rhombohedral In3Al4P3As4 (space group R3m), at a pressure of 4.5 GPa by DFT (PBE) => calculated smallest direct gap 1.119 eV
hcp palladium (space group P6_3/mmc), at a pressure of 4.5 GPa by GFN1-xTB (tight binding) => volume 15 Å³/atom; vs lab value: Pd (Fm-3m) at ambient pressure: volume 14.71 Å³/atom (diffraction)
rhombohedral hafnium tantalum niobium carbide (HfTa2NbC4) (space group R3m) by LAK => volume 12 Å³/atom
monoclinic magnesium bismuth tin oxide (MgBi2SnO6) (space group Cm) by DFT-LDA => hole mass (harmonic mean over directions) 1.614 m_e
monoclinic Hf2GeSiO8 (space group C2/m) by DFT (PBE) => mean electron effective mass 0.39 m_e
orthorhombic hafnium zirconium oxide (HfZr2O6) (space group Immm) by DFT (PBE) => calculated band gap 3.4 eV
orthorhombic Ni3Pd intermetallic (space group Pmmn) by MEAM (force field) => bulk modulus 187 GPa
wurtzite aluminum antimonide, -2.25% uniaxial strain parallel to [0001] by RPBE+D3 => volume 29 Å³/atom; vs lab value: unstrained AlSb (F-43m): volume 28.86 Å³/atom (diffraction)
tetragonal GeSb2Se2Te2 (space group I-4m2) by DFT (PBEsol) => formation energy -0.1 eV/atom
half-Heusler ErNiSb (space group F-43m), -2.25% (001) biaxial strain by RPBE => net magnetic moment 1.0 μB/atom
corundum-type In2O3 (space group R-3c), +2.4% biaxial strain in the (0001) plane by DFT (PBE) => lowest optical phonon at the zone centre (negative if imaginary) 113.6 cm⁻¹
orthorhombic Al2Sc4InGaN8 (space group Cmmm) by DFT (PBEsol) => mean electron effective mass 0.26 m_e